We ran LAK with a full core hole on r2SCAN geometries on an O atom (of a hydroxyl; neighbours In at 2.20 Å (which has 6 O), Zn at 2.23 Å (4 O), In at 2.33 Å (6 O); H at 0.974 Å; 0.97 Å from the defect) at interstitial H (charge +1; as a hydroxyl; nearest metals In at 2.6 Å, Zn at 2.6 Å, In at 2.7 Å, In at 2.8 Å and Ga at 3.2 Å) in amorphous In-Ga-Zn oxide (In:Ga:Zn = 4:1:1) (remark: such values missed their lab check; a learned potential made the glass) and found that its O K-edge absorption onset shift relative to the same atom without the defect is 2.07 eV and its ΔE$_{centroid}$ (O K-edge XAS, relative to the same atom without the defect) is 0.82 eV.
We ran PBEsol ΔSCF on r2SCAN+rVV10 geometries on an N atom (in C4H15HfN2O3Si; bonded to 2 C, Si and Hf) of the adsorbed product of the step Hf-O-H* + SiH(NMe2)3 → Hf-O-SiH(NMe2)2* + HNMe2 (earlier: HfCl4 binds at O-H and loses Cl as HCl, then H2O replaces the grafted group's Cl with OH, releasing HCl (three times)) on α-cristobalite SiO$_2$(101) with 4.9 Q³ silanols/nm² (0.61 nm⁻² coverage) (remark: its lab check passed, but had no case like this; the product may have lower forms) and found that its BE(N 1s) relative to E$_{vac}$ of the surface prior to adsorption (single-line experimental calibration) is 404.94 eV.
We ran PBEsol on HSE06 geometries on an In monovacancy in InP (indium phosphide) (charge -1, spin 1, about C2v symmetry, nucleus: In with 4 P at 2.56 Å, 4.8 Å from the atom with the most spin, mean of 6 alike) (remark: a lower, rearranged state exists; the ground state is unsure) and found that its Voronoi spin population of the atom is -0.001 electrons.
We ran B2GP-PLYP-D3(BJ)//ωB97X-D3(BJ) on electron-impact ion-pair formation of Ir⁺ and I⁻ from gas-phase IrI (remark: not checked against measurements; a ground state's spin is unsure) and found that its thermochemical threshold E$_{th}$(0 K) is 8.51 eV.
When gamma titanium aluminide is calculated with optB88-vdW//rev-vdW-DF2 in VASP, the ΔE$_f$ is -0.4 eV atom⁻¹. Measurements on it find a formation enthalpy of -72.7 kJ/mol.
We ran r2SCAN + a Boltzmann size-effect model on Li (lithium) (space group Fm-3m, no. 225) ((110)-oriented single crystal, current direction [1-10], completely diffuse boundary scattering at the surfaces) (remark: not checked against measurements) and found that its resistivity of a 5 nm wide square wire at 295 K is 26.5 μΩ cm, its resistivity of a 10 nm wide square wire at 295 K is 17.8 μΩ cm and its resistivity of a 20 nm wide square wire at 295 K is 13.3 μΩ cm.
We ran r2SCAN+rVV10 on MoCl5 adsorbed on a full inhibitor layer of benzotriazole (bound by benzotriazole + NH2* → C6H4N3* + NH3; 3.4 per nm²) on a-Si$_3$N$_4$ with 4.3 NH$_2$/nm² and 4.3 NH/nm² (1.16 nm² supercell) (remark: one patch of a glass that a learned potential made; the slab has a lower form) and found that its closest Cl···H contact, Cl of the molecule to H of an inhibitor is 2.80 Å, its vertical position of the precursor's Mo atom relative to the topmost non-hydrogen atom of the unperturbed layer, positive above is 0.8 Å and its q$_{Bader}$ of the adsorbed molecule is -0.18 e.
When CH3N(CH3)CHCH2 adsorbed on Al/Ni-terminated NiAl(110) is calculated with r2SCAN+rVV10//rev-vdW-DF2 (remark: the same calculation in rev-vdW-DF2 missed its lab check on binding energies), the harmonic-oscillator adsorption free energy at 10 Pa, 200 °C is 0.27 eV, the harmonic-oscillator adsorption free energy at 10 Pa, 300 °C is 0.56 eV and the harmonic-oscillator adsorption free energy at 10 Pa, 400 °C is 0.84 eV.
When a Zn atom (bonded to 4 O; 2.95 Å from the defect) at an O vacancy holding one H (charge +1; as H on metal; the missing O was bonded to 1 Ga and 2 Zn; nearest metals Ga at 1.8 Å, Zn at 2.0 Å, Zn at 2.3 Å, Zn at 2.9 Å and Zn at 3.2 Å) in amorphous phase of In-Ga-Zn-O with 5:1:3 cation stoichiometry is calculated with r2SCAN (remark: not checked against measurements; a learned potential made the glass; without the cell's charged background, about 0.2 eV higher per unit of positive charge; with the core hole its sign may differ), the ΔE$_B$(Zn 1s, initial state) with respect to the pristine-film Zn average is 0.03 eV and the initial-state ΔBE(Zn 1s) vs. the same atom without the defect is 0.05 eV.
When an adlayer of HfCp on Si-terminated HfSi(210) (axes b < c < a) (surface cell area 1.07 nm²) is calculated with optB88-vdW//rev-vdW-DF2 (remark: not checked against measurements), the adlayer formation energy per adsorbate at 0.9/nm², with bulk Hf, gaseous CH$_4$ and gaseous H$_2$ as reference states is 4.39 eV, the adlayer formation energy per adsorbate at 2.8/nm², with bulk Hf, gaseous CH$_4$ and gaseous H$_2$ as reference states is 4.16 eV, the adlayer formation energy per adsorbate at 3.7/nm², with bulk Hf, gaseous CH$_4$ and gaseous H$_2$ as reference states is 4.18 eV and the adlayer formation energy per adsorbate at 4.7/nm², with bulk Hf, gaseous CH$_4$ and gaseous H$_2$ as reference states is 4.57 eV.
We ran r2SCAN on Pca21-phase ZrO$_2$ containing Ce on 12.5% of the cation sites, the dopants grouped on adjacent sites (stress: 0, cell: Zr$_{28}$Ce$_4$O$_{64}$, polarization switching: homogeneous, path: via tetragonal) (remark: the same calculation in r2SCAN+rVV10 missed its lab check; real films switch at far lower fields) and found that its theoretical intrinsic coercivity from the steepest slope of the polarization-reversal path, forward is 6.7 MV/cm and its intrinsic coercive field from the maximum slope of the switching path, backward is 6.7 MV/cm.
We ran RPBE//PBE0-D3(BJ) on the gas-phase reaction WO2I → WOI + O (remark: not checked against measurements) and found that its heat of reaction, ΔH, at 298 K is 696.3 kJ mol⁻¹.
When the etch step (*Si)2(*SiF)GeF + HF(g) → (*Si)(*SiF)GeF2 + *SiH (HF breaking the Ge-Si back bond) on 2×1-reconstructed Si$_{0.5}$Ge$_{0.5}$(100) surface, one F per dimer atom (1.22 nm² cell, Ge site starting with one 1.74 Å bond to F and 2.40, 2.41 and 2.46 Å bonds to Si) is calculated with transition-state theory on RPBE//r2SCAN+rVV10 (remark: r2SCAN+rVV10 missed its lab check on barriers; one random arrangement of the alloy), the log10 of the rate per vacant site in s⁻¹ for barrier crossing from the gas phase, 1 Torr and 25 °C is -23.4, the log10 of the rate per vacant site in s⁻¹ for barrier crossing from the gas phase, 1 Torr and 250 °C is -12.1 and the log10 of the rate per vacant site in s⁻¹ for barrier crossing from the gas phase, 1 Torr and 600 °C is -6.0.
We ran rev-vdW-DF2 on an adatom of fluorine on the Al$_3$Sc(111) surface terminated by a mixed aluminum–scandium layer (F at its most stable site, 1.1 atoms/nm²) and found that its h_F above the clean-surface top atomic plane is 1.24 Å, its d$_{min}$(F–Al) is 1.84 Å, its d$_{min}$(F–Sc) is 2.13 Å and its atoms-in-molecules (AIM) charge of fluorine is -0.90 e.
We ran RPBE on the MnP-type NiSi (110) twin boundary with Ru in place of Si (segregant areal density 1.47 nm^-2) (remark: not checked against measurements) and found that its energy of segregation from the same kind of site in bulk NiSi to the most stable site (negative if bound) is -1.14 eV.
We ran PBE0-D3(BJ) on r2SCAN+rVV10 geometries on the reaction Si-C + H2 → Si-H + H-C of one molecule with one Si-C bond in amorphous SiC:H dielectric whose H atomic fraction is 42% (represented by Si$_{40}$C$_{44}$H$_{60}$) (at one 1.94 Å bond picked for a low transition state, with the attacked Si bonded to 3 C and 1 Si, and the leaving C to 1 H and 3 Si at angles of 105°, 111° and 112° to the bond) (remark: the same calculation in r2SCAN+rVV10 missed its lab check on reaction energies; the glass is a bond-switching model) and found that its net reaction energy E$_{rxn}$ (reference: molecule in vacuum and empty glass matrix, negative values favorable) is -0.34 eV.
We ran r2SCAN with a full core hole on a random O atom in amorphous phase of In-Ga-Zn-O with 1:1:2 cation stoichiometry (defect-free) (remark: such values missed their lab check; a learned potential made the glass) and found that its ⟨E$_{onset}$⟩ of the O K edge (mean of 6 sites coordinated to 1 In + 1 Ga + 1 Zn, σ$_{abs}$ = 0.25 Mb, broadening 1 eV, aligned to exp. ZnO peak) is 531.92 eV, its O K-edge XANES onset at 0.25 Mb (mean of the 5 sites with 1 In and 3 Zn nearest neighbours, broadened by 1 eV, energy scale aligned to the measured ZnO peak) is 532.06 eV, its normalized first moment of the O K-edge absorption spectrum over 528–548 eV (1 eV broadening, calibrated to the measured ZnO peak, 32-site average) is 538.55 eV, its center of gravity of the O K-edge absorption spectrum between 528 and 548 eV (broadened by 1 eV, calibrated against the measured peak of ZnO, lowest of 32 sites) is 537.99 eV, its centre of gravity of the oxygen K-edge X-ray absorption from 528 to 548 eV, with 1 eV broadening and the energy scale set by the measured ZnO peak, largest of 32 site values is 538.94 eV and its site-to-site variation (1σ) in the O K-edge XAS centroid energy across 32 sites is 0.22 eV.
When one iron atom on an unsupported 1T-HfS$_2$ monolayer with two sulfur vacancies, one on each side, at the closest possible distance is calculated with HSE06+rVV10 on r2SCAN+rVV10 geometries (remark: not checked against measurements; assumes that the spin changes freely), the barrier to cross the sheet from its landing position is 2.05 eV.
We ran HSE06 on three-coordinate N bonded to three Ge atoms in place of a dangling-bond Ge near the Al$_2$O$_3$/Ge(001) boundary (0.3 Å beneath the top (001) surface of Ge in contact with Al$_2$O$_3$, interface 1) (remark: one site in one model) and found that its total spin moment in charge state 0 is 0.00 μB, its shortest bond length of the N atom, to Ge, charge state 0 is 1.889 Å and its Q(N) from IAO analysis, charge state 0 is -0.83 e.
We ran rev-vdW-DF2//r2SCAN+rVV10 on the reaction Y* + 3 F* + SiI4(g) → Y vacancy + YF2I(g) + SiFI3(g) at a top Y atom (originally bonded to 8 F) on YF3(010) (1.66 nm² cell) (remark: r2SCAN+rVV10 missed its lab check on which materials etch) and found that its overall ΔE per removed atom is 5.22 eV.
When the reaction HfCp(OMe)3 → Hf(C5H5)(OMe)2* + OMe* (HfCp(OMe)3 = (cyclopentadienyl)trimethoxohafnium) on OH-terminated amorphous Ta$_2$O$_5$ (4.7 OH nm⁻²) (supercell area 1.27 nm², p$_{gas}$ = 10 Pa) is calculated with transition-state theory on HSE06-D3(BJ)//r2SCAN+rVV10 (remark: r2SCAN+rVV10 missed its lab check on sticking probabilities; crowded by its periodic images; includes a rearrangement of the surface; one patch of a glass that a learned potential made; the product can fall back, so it assumes a further step that takes 1 s; the saddle may be that of another motion; the slab has a lower form; with estimated vibrations), the lg(r$_{net}$ / s⁻¹) per site, competing pathways excluded, T = 150 °C is 1.0, the lg(r$_{net}$ / s⁻¹) per site, competing pathways excluded, T = 250 °C is 0.9, the lg(r$_{net}$ / s⁻¹) per site, competing pathways excluded, T = 350 °C is -1.7 and the lg(r$_{net}$ / s⁻¹) per site, competing pathways excluded, T = 450 °C is -4.1.
We ran ωB97X-D3(BJ) on gaseous Zn(NHtBu)⁻ (singlet, anion of: (tert-butylamido)zinc) and found that its Hirshfeld charge on Zn is -0.41 e and its Hirshfeld charge on the tert-butylamido ligand is -0.58 e.
We ran r2SCAN on the 64° asymmetric boundary in hcp ruthenium where an (8 -9 1 12) plane meets an (3 2 -5 -18) plane and found that its V$_{exc}$ per unit area is 0.28 Å and its minimum Ru-Ru distance is 2.32 Å.
When an ordered monolayer of the phosphonic acid C11H25O4P (R-PO(OH)2 → RPO3H* + H*, R = 11-hydroxyundecyl, H* on a surface anion) on clean Cu$_2$O(111) surface (packing density 3.23 molecules/nm², 1 per supercell) is calculated with BEEF-vdW on rev-vdW-DF2 geometries (remark: not checked against measurements; a non-stoichiometric surface may be more stable; includes a rearrangement of the surface), the ΔE$_{rxn}$ per molecule (vs uncoated surface + gas, negative if favourable) is -2.74 eV.
When the aqueous cleavage of the In-N bond of InCl2(H2O)-NH2 (a cluster model of InN) by OH⁻ (3 further explicit waters, etchant at 1 mol/L, hydrolysis) is calculated with r2SCAN-D4/SMD//B3LYP-D4 (remark: this method missed its lab check; includes the metal's uptake of water; the metal may hold too few waters), the Gibbs energy change ΔG for forming the prereaction complex from the separated reactants at 25 °C is -44.3 kJ mol⁻¹, the free energy barrier to In–N bond breaking measured from the isolated reactants at 25 °C is -2.1 kJ mol⁻¹ and the G(product complex) − G(separated reactants) at 25 °C is -9.4 kJ mol⁻¹.
We ran transition-state theory on optB88-vdW//r2SCAN+rVV10 (no better than guessing on published processes) on the initial uptake of MoF6 with no inhibitor on bare Mo(110) versus amorphous Si3N4 with 4.3 F and 4.3 NH per nm² (precursor partial pressure 10 Pa) (remark: r2SCAN+rVV10 missed its lab check on sticking probabilities; first steps on ideal surfaces, not a film's selectivity; one patch of a glass that a learned potential made; the limits are for a further step that takes 1 s or no time; the slab has a lower form; this approach missed its lab check on selectivity; uptake on Mo(110) may be too high) and found that its lower limit of log10 of the uptake rate on Mo(110) over that on fluorinated Si3N4 (250 °C) is 0.0, its lower limit of log10 of the uptake rate on Mo(110) over that on fluorinated Si3N4 (400 °C) is 0.0, its lower limit of log10 of the uptake rate on Mo(110) over that on fluorinated Si3N4 (550 °C) is 0.0, its upper limit of log10 of the uptake rate on Mo(110) over that on fluorinated Si3N4 (250 °C) is 6.5, its upper limit of log10 of the uptake rate on Mo(110) over that on fluorinated Si3N4 (400 °C) is 7.9 and its upper limit of log10 of the uptake rate on Mo(110) over that on fluorinated Si3N4 (550 °C) is 7.2.
We ran DD-PBE0 on oxygen interstitial (O_i) in low-density amorphous InGaZnO$_4$, density 4.75 g/cc (at a site where it rests at charge 0 as a peroxide ion, with O bonded to Zn at 1.96 Å, Ga at 2.13 Å, and O bonded to Zn at 2.02 Å, In at 2.16 Å) (remark: a learned potential made the glass; not checked against measurements, and a related check on crystals missed; one site in one model) and found that its (0/2-) level's depth below the conduction band minimum is 1.55 eV and its (0/2-) level relative to the valence band maximum is 2.71 eV.
When the fourth transition state in the aqueous cleavage of the Si-N bond of Si(NH2)3-NHSiF3 (a cluster model of silicon nitride) by H3PO4 (3 further explicit waters, etchant at 1 mol/L, associative path; at this point: Si-N breaks) is calculated with ωB97M-V/SMD//B3LYP-D4, the WBI of the Si–N bond to the leaving group is 0.17, the intrinsic atomic orbital (IAO) charge on the Si center is 1.78 e and the q$_{IAO}$(leaving N) is -1.03 e.
We ran r2SCAN+rVV10//rev-vdW-DF2 on an atomic F overlayer on Si-terminated RhSi(011) in the MnP structure, with axes b < a < c (surface cell area 1.58 nm²) (remark: not checked against measurements; the surface itself rearranges; lies above a mixture of thinner and denser layers in rev-vdW-DF2) and found that its average formation energy per adsorbed species at 7.6 per square nanometre, relative to F$_2$ in the gas phase is -3.99 eV.
We ran r2SCAN+rVV10 on one triplet O2 molecule in amorphous organosilicate dielectric (SiCOH) averaging 0.67 methyl groups per silicon atom (simulated as Si$_{27}$C$_{18}$O$_{45}$H$_{54}$) (at the transition state in the bottleneck of one simulation cell, centered 1.84 Å from the nearest atom of the unperturbed glass, shortest contact O···H 2.23 Å) (remark: the glass is a bond-switching model; the search can miss sites where the gas takes an electron or reacts) and found that its net AIM charge on the molecule is -0.03 e, its fraction of the free-molecule spin retained on the molecule is 0.99, its molecular bond distance d$_{mol}$ is 1.224 Å, its maximum atomic displacement of the glass is 0.53 Å and its glass strain energy is 0.22 eV.
When the gas-phase dissociation YFCl2⁺ → YCl2 + F⁺ is calculated with ωB97M-V//ωB97X-D3(BJ) (remark: not checked against measurements), the dissociation energy D_0 is 13.75 eV.
When CaHfO$_3$ in its perovskite form (Pnma (No. 62), unstressed, pseudo-cubic axes ordered a ≤ b ≤ c) is calculated with PBEsol on r2SCAN+rVV10 geometries (remark: not checked against measurements), the ⟨Z*$_{aa}$⟩ of Ca is 2.36 e, the average Ca Born charge Z* parallel to b is 2.45 e, the average dynamical effective charge of calcium in the c direction is 2.45 e, the ⟨Z*$_{aa}$⟩ of Hf is 5.55 e, the average Hf Born charge Z* parallel to b is 5.63 e and the average dynamical effective charge of hafnium in the c direction is 5.63 e.